DFT results

According to PBEsol, AuInSe2 in R3m has a V/N of 21.9 Å³/atom.
At the r2SCAN level, SnPtS4 in P2/m shows a V/N of 20.2 Å³/atom.
At the r2SCAN level, InAl2P2Sb in Imm2 shows a V/N of 24.7 Å³/atom.
According to r2SCAN, K6Au2IBr3 in C2 has a V/N of 37.9 Å³/atom.
At the PBEsol level, ordered Mg0.2Zn0.8S in I-4 shows a V/N of 19.9 Å³/atom.
At the r2SCAN level, calcium hexafluorotitanate (CaTiF6) in Fm-3m shows a V/N of 17.5 Å³/atom. Experiment gives CaTiF6 (R-3m) a volume of 16.99 Å³/atom (diffraction).
According to r2SCAN, BeHg3Te4 in I-42m has a V/N of 31.7 Å³/atom.
At the r2SCAN level, Ti2CO in P-3m1 shows a V/N of 10.0 Å³/atom.
At the AM05 level, Mg2AgGaTe4 in I-42m (uniaxial [001] strain of +1.5%) shows a V/N of 32.3 Å³/atom.
At the Stillinger-Weber (force field) level, ordered HgSe0.4Te0.6 in R3m shows a V/N of 31.4 Å³/atom.
According to PBEsol, indium (In) in I4/mmm has a V/N of 25.6 Å³/atom. In experiments on it, the volume is 26.02 Å³/atom (diffraction).
According to r2SCAN, Ru3Al5 in P4mm has a V/N of 14.6 Å³/atom.
At the HSE06 level, MgSbS2Br in C2/m shows a V/N of 23.9 Å³/atom.
According to SevenNet-l3i5 (machine-learned potential), TiNbAl in P63/mmc has a V/N of 16.7 Å³/atom.
At the PET-OMAD-S (machine-learned potential) level, tungsten mononitride (WN) in Pm-3m shows a V/N of 11.4 Å³/atom. Experiment gives WN (P-6m2) a volume of 10.23 Å³/atom (diffraction).
At the PET-MAD-S 1.6 (machine-learned potential) level, Li4OBr2 in I4/mmm shows a V/N of 15.1 Å³/atom.
According to PET-MAD-S 1.6 (machine-learned potential), Fr2NaAlF6 in Fm-3m has a V/N of 17.6 Å³/atom.
At the HSE06 level, In5NP2As2 in R3m shows a V/N of 24.6 Å³/atom.
At the r2SCAN level, Hf3Co6Al2In in Immm shows a V/N of 14.0 Å³/atom.
According to r2SCAN+rVV10, MoTe3S8 in R-3m has a V/N of 23.6 Å³/atom.
According to r2SCAN, CdZn3GeO6 in R3m has a V/N of 11.8 Å³/atom.
According to r2SCAN+D3(BJ), In4Al2P3Sb3 in P3m1 (uniaxial [11-20] strain of -1.6%) has a V/N of 27.8 Å³/atom.
According to CAM-B3LYP, hexagonal diamond Si in P63/mmc (+1% biaxial strain in the (11-20) plane) has a V/N of 20.4 Å³/atom. Measurements on unstrained Si (Fd-3m) find a volume of 20.02 Å³/atom (diffraction).
According to vdW-DF-C09, MgHfSiO5 in Cc has a V/N of 12.1 Å³/atom.
At the EAM (force field) level, L12 Pt3Ag in Pm-3m (+2% uniaxial strain along [110]) shows a V/N of 15.1 Å³/atom. Experiment gives unstrained Pt3Ag (Pm-3m) a volume of 14.83 Å³/atom (diffraction).
According to PBEsol, yttrium monotelluride (YTe) in P4/nmm has a V/N of 27.9 Å³/atom. In experiments on YTe (Fm-3m), the volume is 28.30 Å³/atom (diffraction).
According to PBEsol, ordered Ta0.625Nb0.375 in P4/mmm has a V/N of 17.6 Å³/atom.
According to r2SCAN, TlInZnSiTe4 in I222 has a V/N of 30.9 Å³/atom.
According to PBEsol, sodium zirconate (Na2ZrO3) in Cmmm has a V/N of 12.9 Å³/atom.
According to vdW-DF2, La6InAgZn4 in I4/mmm (uniaxial [001] strain of +2.4%) has a V/N of 30.4 Å³/atom.
At the r2SCAN level, MgHgZn3Te5 in R3m shows a V/N of 30.9 Å³/atom.
According to vdW-DF3-opt2, K3Ag3BiP in R3m has a V/N of 28.6 Å³/atom.